Calculated properties

## Mg6Hg3Ga2 (Ibam)
r²SCAN, from the optical spectrum results
free-carrier plasma energy: 4.72 eV

## MgSi(PO4)2 (C2/m)
r2SCAN results
E_f: -2.63 eV/atom

## VO2F (Cc)
r2SCAN results
volume per atom: 12.3 Å^3/atom

## MnZr6I12 (R-3)
r²SCAN+rVV10 results
volume per atom: 33.6 Å^3/atom

## BaZnGe (P63/mmc)
r²SCAN+rVV10 results
solar absorptance of a flat surface: 57 %
localised surface plasmon Q factor (−ε1/ε2) for 633 nm light: 0.00
reflectivity R(λ = 633 nm): 47 %

## LaNiHg2 (Cmcm)
PBEsol with the coupling to phonons results
Sommerfeld coefficient: 5.43 mJ/(mol K²)

## Ca5Pt3Au2As5 (P-6m2)
r²SCAN+rVV10 results
volume per atom: 21.5 Å^3/atom

## Sc2GaSe2F5 (I-4m2)
r2SCAN results
D_calc: 3.51 g/cm^3
E_hull (compound itself excluded from the hull): 44 meV atom⁻¹
atomisation energy per atom: 5.17 eV/atom

## TiGa2Si (I4/mmm)
r²SCAN with the coupling to phonons results
r2SCAN Sommerfeld coefficient: 7.95 mJ/(mol K²)

## beta-BiI
r²SCAN+rVV10 results
volume per atom: 40.5 Å^3/atom
measured: volume 39.78 Å³/atom (diffraction)

## Li2MoRuAl4 (Cmmm)
r2SCAN results
D_calc: 4.75 g/cm^3
atomisation energy per atom: 3.95 eV/atom
density of states at the Fermi level: 0.16 per eV per atom

## CaTl2In (P4/mmm)
r2SCAN results
volume per atom: 27.3 Å^3/atom

## MgHgBr2 (R-3m)
the Bethe-Salpeter equation (on r²SCAN's bands) results
Eb^BSE (lowest singlet exciton): 0.538 eV
splitting between the lowest singlet and the lowest bright exciton: 0.000 meV
total oscillator strength per unit volume of the lowest-energy bright exciton: 7.13 per nm³
first bright exciton's oscillator strength in its most strongly absorbed polarisation: 10.7 per nm³

## Ac2Pd5Ag (I4/mmm)
phonons alone in r²SCAN, at 300 K results
electronic mean free path ℓ at T = 300 K calculated with r²SCAN: 52.9 nm

## SrCuGe3 (I4mm)
r2SCAN results
net spin moment: 0.00 μ_B/atom

## LiCuTe2 (Pmm2)
r²SCAN+rVV10 results
net spin moment: 0.00 μ_B/atom

## SrMgSbH (P3m1)
r²SCAN, of the electrons alone, at long wavelengths results
optical refractive index: 2.769
optical birefringence: 0.165

## Tl4OF2 (C2/m)
r²SCAN+rVV10 results
D_calc: 9.62 g/cm^3
E_hull (compound itself excluded from the hull): 49 meV atom⁻¹
atomisation energy per atom: 3.33 eV/atom

## Li4MnZr2I12 (P-31m)
r²SCAN+rVV10 results
site magnetic moment (max.): 4.38 μ_B
μ0M: 0.00 T
energy gain of the FM state over the most stable alternative spin configuration: -2 meV per magnetic atom

## Mo2B2TeSe5 (P3m1)
r²SCAN+D4 results
mh* along the lightest direction: 0.41 m₀
effective hole mass mh* along the direction of largest mass: 25.85 m₀
splitting between the top two valence bands at the VBM: 0.00 eV
avg. intralayer hole eff. mass: 0.41 m₀

## CuGe2P2 (I41/amd)
r2SCAN results
E_f: -0.07 eV/atom

## enargite-type Cu3PSe4
HSE06 results
computed direct band gap: 1.07 eV
measured: band gap 1.35 eV (optical band gap)

## thoreaulite (SnTa2O6), gap: G0W0, wavelength: 589, thickness: 500
r²SCAN+rVV10 with independent particles and G0W0's gap, at 589 nm results
refractive index at 589 nm (for photon energies below the direct gap): 2.31
Δn at 589 nm (for hν < direct Eg): 0.158

## (BrCl)2(BrF3) (P1)
r2SCAN results
high-frequency dielectric constant ε∞ (r2SCAN): 3.65